First-principles data

formula	symmetry	functional	bandgap calculated with spin–orbit coupling (SOC) [eV]	measured
orthorhombic Sr2IrSi3	Fmmm	r2SCAN	0.00	-
hexagonal HfZr2	P-62m	r2SCAN	0.00	HfZr2 (phase not stated): band gap 0 eV (a metal, no gap)
rhombohedral HfFe3Co8Ga4	R-3m	r2SCAN	0.00	-
orthorhombic Zr6Ru5Ir	Immm	r2SCAN	0.00	-
tetragonal CrRh6Ir	P4/mmm	r2SCAN	0.00	-
rhombohedral Ca4Ce3PuN8	R-3m	r2SCAN	0.57	-
tetragonal Sr2Pd4Sb3As	P-4m2	HSE06	0.00	-
orthorhombic La2InGaTe5	Cmc21	r2SCAN+rVV10	0.00	-
tetragonal Ca2Pt7GaP3	I-4m2	r2SCAN	0.00	-
orthorhombic Ag2Au3Ge	Cmmm	r2SCAN	0.00	-
rhombohedral HgBiAs	R3m	HSE06	0.00	-
rhombohedral Bi8Rh8O27	R3m	r2SCAN	0.00	-
NbIr3	Pm-3m	r2SCAN	0.00	-
orthorhombic La4MnSn8	Pmm2	r2SCAN	0.00	-
rhombohedral Bi25FeO39	R3	HSE06	3.07	-
tetragonal YPt6Sb	P4/mmm	HSE06	0.00	-
tetragonal WCr2Ga	P4/mmm	r2SCAN	0.00	-
La2AgZn3Sn4	P-4m2	r2SCAN	0.00	-
monoclinic AcCCl	C2/m	HSE06	0.00	-
rhombohedral MgHfZr2	R-3m	r2SCAN	0.00	-
trigonal CaYbCu2Sb2	P-3m1	HSE06	0.00	-
orthorhombic Hf3RhN	Cmcm	r2SCAN	0.00	-
Y6BiAs2P3	C2/m	HSE06	0.00	-
cubic GdHg	Pm-3m	r2SCAN	0.00	-
tetragonal CePu4Co3	P4/mbm	r2SCAN	0.00	-
epsilon-Cu3Sn	Pmmn	r2SCAN	0.00	Cu3Sn (Cmcm): band gap 0 eV (metallic, no gap)
orthorhombic Sc4SiCBi	Cmcm	r2SCAN	0.00	-
hexagonal Hf2MnNi3	P63/mmc	r2SCAN	0.00	-
monoclinic BaBi	C2/m	HSE06	0.00	-
tetragonal BaIr2GaAs	I4mm	HSE06	0.00	-
K4La3ScS8	R-3m	HSE06	3.08	-
Sc6Ge2Te3Se	C2/m	HSE06	0.00	-